First-principles data

1. Li2In2STe3 (C2), Sb substituting for Te (site 1 of 2), 1 in 12: HSE06 (remark: doubtful) theoretical widest gap near the Fermi level 1.067 eV
2. Nb4SnSe8 (F-43m): PBE0 theoretical widest gap near the Fermi level 0.735 eV, theoretical gap between filled and empty levels 0.403 eV
3. trigonal K3BiAs6Se12 (P-3, No. 147), neutral vacant As site, supercell of 44 atoms: optB88-vdW (remark: doubtful) theoretical widest gap near the Fermi level 0.498 eV
4. orthorhombic Y2Sc3InN6 (Pmmm, No. 47), Ge replacing In, 1 of 4 replaced: HSE06 theoretical widest gap near the Fermi level 1.522 eV, theoretical gap between filled and empty levels 0.000 eV
5. In4Al2P5As (Cm), N substituting for P (site 3 of 5), 1 in 15: r2SCAN theoretical widest gap near the Fermi level 1.158 eV, theoretical gap between filled and empty levels 1.158 eV
6. hexagonal Sr4Zn3F14 (P-62m, No. 189): r²SCAN+rVV10 theoretical widest gap near the Fermi level 5.627 eV, theoretical gap between filled and empty levels 5.627 eV
7. CuGeO3, sheet: BLYP (remark: doubtful) theoretical widest gap near the Fermi level 0.751 eV
8. tetragonal Ag3CuIn4Te8 (P-4, No. 81), Ge replacing In (site 2 of 3), 1 of 8 replaced: HSE06 theoretical widest gap near the Fermi level 0.281 eV, theoretical gap between filled and empty levels 0.000 eV
9. HgZn5Te6 (P-4m2): mBEEF theoretical widest gap near the Fermi level 1.095 eV, theoretical gap between filled and empty levels 1.095 eV
10. trigonal HfZr3S7Se (P3m1, No. 156), Nb replacing Zr (site 1 of 3), 1 of 9 replaced: r²SCAN+D3(BJ) (remark: doubtful) theoretical widest gap near the Fermi level 0.267 eV
11. Ga5AlAs2Sb4 (Cm), neutral Ga-on-As antisite (next to 4 Ga), 36-atom cell: HSE06 theoretical widest gap near the Fermi level 0.461 eV, theoretical gap between filled and empty levels 0.000 eV
12. tetragonal BaSnO3 (I4/mcm, No. 140): HSE06 theoretical widest gap near the Fermi level 2.590 eV, theoretical gap between filled and empty levels 2.590 eV [lab value: BaSnO3 (perovskite, Pm-3m): band gap 3.1 eV]
13. rhombohedral Ca4N2ClI (R-3m, No. 166), O replacing N, 1 of 8 replaced: r2SCAN theoretical widest gap near the Fermi level 2.553 eV, theoretical gap between filled and empty levels 0.000 eV
14. tetragonal GeSe2 (I-42d, No. 122): vdW-DF-cx theoretical widest gap near the Fermi level 1.650 eV, theoretical gap between filled and empty levels 1.650 eV [lab value: GeSe2 (amorphous): optical gap 2.2 eV (optical absorption)]
15. TiS2, isolated sheet: GFN1-xTB (tight binding) theoretical widest gap near the Fermi level 0.493 eV, theoretical gap between filled and empty levels 0.493 eV
16. Y2PbTe4 (P-1), neutral Te vacancy (4-fold site), 35-atom cell: HSE06 (remark: doubtful: the moment doesn't fit the electron count, so bands are partly filled on this k-mesh) theoretical widest gap near the Fermi level 0.905 eV, theoretical gap between filled and empty levels 0.000 eV, net spin moment of the cell 0.999 μB, largest spin moment on one atom 0.101 μB
17. MgPdCuO4 (Imma), neutral Pd vacancy, 28-atom cell: HSE06 theoretical widest gap near the Fermi level 1.292 eV, theoretical gap between filled and empty levels 1.292 eV, net spin moment of the cell 8 μB, largest spin moment on one atom 1.000 μB
18. tetragonal BaMoO4, Fe replacing Mo, 1 of 4 replaced: DD-RSH-CAM theoretical widest gap near the Fermi level 5.172 eV, theoretical gap between filled and empty levels 5.172 eV, net spin moment of the cell 2 μB, largest spin moment on one atom 3.075 μB [lab value: undoped BaMoO4 (I41/a): band gap 4.43 eV (Urbach fit of absorption edge)]
19. cubic AlB3N4 (P-43m, No. 215): MN15 theoretical widest gap near the Fermi level 6.620 eV, theoretical gap between filled and empty levels 6.620 eV
20. monoclinic Pb4S3Te (Cm, No. 8), Sb replacing Pb (site 2 of 3), 5% Sb doping: r²SCAN+rVV10 theoretical widest gap near the Fermi level 0.471 eV, theoretical gap between filled and empty levels 0.000 eV
21. Ba2LaTaO6 (C2/m), Nb substituting for Ta, 1 in 4: HSE06 theoretical widest gap near the Fermi level 4.878 eV, theoretical gap between filled and empty levels 4.878 eV
22. cubic AgBC4N4 (P-43m, No. 215), As replacing C, 1 of 16 replaced: HSE06 (remark: doubtful: a hybrid seldom loses a moment, so this one has probably kept a false state from its start) theoretical widest gap near the Fermi level 2.632 eV, theoretical gap between filled and empty levels 0.000 eV, net spin moment of the cell 0.000 μB, largest spin moment on one atom 0.000 μB
23. kesterite Cu2ZnGeS4 (I-4, No. 82): HISS theoretical widest gap near the Fermi level 2.453 eV, theoretical gap between filled and empty levels 2.453 eV [lab value: band gap 2.11 eV (10 K, optical transmission)]
24. monoclinic NaInSeTe (Cc, No. 9), Bi replacing Te, 1 of 8 replaced: HSE06 (remark: doubtful) theoretical widest gap near the Fermi level 1.096 eV
25. triclinic Si8Ge3Sn5 (P1, No. 1), C replacing Sn (next to 1 Ge and 3 Si), 1 of 10 replaced: HSE06 theoretical widest gap near the Fermi level 0.345 eV, theoretical gap between filled and empty levels 0.345 eV
26. Na2NiCrF7 (Imma), neutral Ni-on-Cr antisite, 44-atom cell: r2SCAN (remark: not the ground state; doubtful: the moment doesn't fit the electron count, so bands are partly filled on this k-mesh) theoretical widest gap near the Fermi level 2.824 eV, theoretical gap between filled and empty levels 0.000 eV
27. AgAlTe2 (I-42d), Lu substituting for Ag, 1 in 10: HSE06 (remark: doubtful: the k-mesh, or the interpolation on it, may be too coarse) theoretical widest gap near the Fermi level 1.801 eV, net spin moment of the cell 0.000 μB, largest spin moment on one atom 0.000 μB [lab value: undoped AgAlTe2 (I-42d): band gap 2.27 eV (300 K, room-temperature measurement quoted from Tell et al.)]
28. KGaCr2O8 (C2/m), neutral Cr vacancy, 36-atom cell: PBEsol (remark: doubtful) theoretical widest gap near the Fermi level 0.615 eV
29. LiMgN (F-43m), neutral Li vacancy, 48-atom cell: LDA theoretical widest gap near the Fermi level 2.531 eV, theoretical gap between filled and empty levels 0.000 eV [lab value: undoped LiMgN (alloy, Fm-3m): band gap 3.3 eV]
30. rhombohedral La3LuO6 (R-3, No. 148), S replacing O (site 1 of 2), 1 of 24 replaced: HSE06 theoretical widest gap near the Fermi level 4.854 eV, theoretical gap between filled and empty levels 4.854 eV
31. Sc3In2Al2N7 (R3m): r2SCAN theoretical widest gap near the Fermi level 1.331 eV, theoretical gap between filled and empty levels 1.331 eV
32. tetragonal NaAgGa2S4 (I-4, No. 82), neutral vacant Ga site (site 1 of 2), supercell of 32 atoms: HSE06 theoretical widest gap near the Fermi level 1.885 eV, theoretical gap between filled and empty levels 0.428 eV, net spin moment of the cell 3 μB, largest spin moment on one atom 0.357 μB